| Crystal | Symmetry | System | Functional | Remark | Result | measured |
|---|---|---|---|---|---|---|
| tetragonal ferrous sulfide | - | - | rVV10 | - | mass density 4.454 g/cc; ⟨dNN⟩ 2.183 angstrom; cell length a 3.613 angstrom; unit-cell edge length c 5.021 angstrom; average distance from the S site to its 4 nearest neighbors 2.183 angstrom | density 4.3 g/cm³ (mackinawite, natural mineral, minor Ni, calculated from X-ray cell), a = 3.675, c = 5.03 Å (mackinawite) |
| MoWS4 | P-6m2 | - | PBE+D3(BJ) | - | ΔHf -0.99 eV per atom | - |
| MoReSe4 | - | two-dimensional (2D) nanosheet, uniaxial strain of +2.25% parallel to the shortest primitive vector, no Poisson relaxation | rev-vdW-DF2 | - | mean density of states in a window of roughly ±0.2 eV centred on EF 0.538 states/eV per atom; E(ε) − E(0) 4.446 meV per atom; 2D uniaxial stress σ (positive in tension) 1.796 N/m | - |
| Al2AsSb | P3m1 | - | DFT-r2SCAN | - | directional harmonic mean hole mass ⟨1/mh*⟩⁻¹ 0.262 m_e; Hill shear modulus 36.66 GPa; isotropic Young's modulus in the Voigt–Reuss–Hill (VRH) scheme 92.24 GPa; elastic stiffness constant C11 116.3 GPa; elastic stiffness constant C12 41.25 GPa | - |
| Mn6TeSe5 | R32 | - | DFT-r2SCAN | - | maximum spin magnetic moment on a single atom 4.284 μB | - |
| lithium metathioborate (LiBS2) | P3m1 | -1% [0001] uniaxial strain | rev-vdW-DF2 | - | average volume per atom 15.0 A^3/atom | - |
| MgZnO2 | P-4m2 | +3% shear strain between [100] and [001] | DFT-PBE | - | E(ε) − E(0) 2.440 meV per atom; tangential stress 2.136 GPa | - |
| Zn3Bi2S2Cl8 | C2/m | biaxially strained by -0.5% in the (001) plane | MACE-MPA-0+D3(BJ) (machine-learned potential) | - | average volume per atom 23.6 A^3/atom | - |
| Zn2AsBr | R3m | uniaxial strain ∥ [11-20]: +2.25%, transverse dimensions constant | DFT-HSE06 | doubtful: the step to a band edge, which was taken from another method's bands, may not hold here | calculated E_gap 0.00 eV | - |
| ordered Hf0.5Zr0.5O2 | I41/a | - | PET-MAD-S 1.6 (machine-learned potential) | - | relative total energy (Pc phase taken as zero) 15.93 meV per atom | - |
| ScIn2GaO6 | R3 | - | DFT-PBE | - | Hill shear modulus 65.91 GPa; isotropic Young's modulus in the Voigt–Reuss–Hill (VRH) scheme 174.4 GPa; elastic stiffness constant C11 281.2 GPa; elastic stiffness constant C12 145.0 GPa; elastic stiffness constant C13 104.6 GPa | - |
| Sr2HfRuO6 | C2/m | biaxially strained by +3% in the (001) plane | DFT-PBEsol | - | magnetic moment 0.20 μB/atom | - |
| ordered Ga1.5Al0.5O3 | Cm | - | GW (G₀W₀@PBEsol) | - | calculated lowest direct bandgap 4.466 eV | Ga1.5Al0.5O3 (alloy, monoclinic beta, C2/m): band gap 5.15 eV (film, XPS energy loss onset) |
| PbCdSSe | Pmm2 | using the HgCdSSe cell parameters | DFT-PBEsol | - | ⟨dNN⟩ 2.512 angstrom; average distance from the Pb site to its 4 nearest neighbors 2.728 angstrom | - |
| CuAuSn | I4/mmm | biaxially strained by -3% in the (110) plane | DFT-PBE | - | average volume per atom 18.4 A^3/atom | - |
| B2 MnRh | - | biaxially strained by +2% in the (001) plane | DFT-PBE | - | average volume per atom 14.3 A^3/atom | unstrained MnRh (Pm-3m): volume 14.20 Å³/atom (diffraction) |
| Ta | Im-3m | - | DFT-r2SCAN | - | elastic stiffness constant C44 73.98 GPa; VRH Poisson's ratio 0.356; aggregate compressional wave velocity VP 4.155 km/s; S-wave velocity of the polycrystalline material 1.964 km/s; elastic Debye temperature θD 250.4 K | C44 82.5 GPa (at 25 °C, by ultrasonic pulse superposition, on a single crystal), Poisson's ratio 0.35 (annealed), longitudinal speed of sound 4159 m/s (293 K), transverse speed of sound 2036 m/s (293 K), Debye temperature 250 K (calorimetric, low-temperature limit) |
| Li6CSe | P-6m2 | under an applied pressure of 9 GPa | r2SCAN+D3(BJ) | - | calculated E_gap 0.00 eV | - |
| CoCu3 | Pmmm | +3% biaxial strain in the (001) plane | DFT-PBEsol | - | magnetic moment 0.38 μB/atom | - |
| Ga5Al3Se6S2 | P3m1 | - | PBE+D3(BJ) | - | average volume per atom 23.8 A^3/atom | - |
| Mg3Zn3SSe5 | Cm | under biaxial strain of +2.25% in the (001) plane, other dimensions fixed | DFT-r2SCAN | - | CBM effective mass 0.17 m_e | - |
| ζ′-Ag2Ga | - | biaxially strained by +0.5% in the (0001) plane | PET-OMat-S (machine-learned potential) | - | E(ε) − E(0) 0.376 meV per atom; average in-plane normal stress (+ tensile, − compressive) 0.694 GPa | - |
| cubic perovskite potassium cadmium fluoride | - | - | RPBE | doubtful | directional harmonic mean hole mass ⟨1/mh*⟩⁻¹ 1.176 m_e | - |
| Na2Zn | I4/mcm | - | DFT-PBE | - | mean density of states in a window of roughly ±0.2 eV centred on EF 0.422 states/eV per atom | - |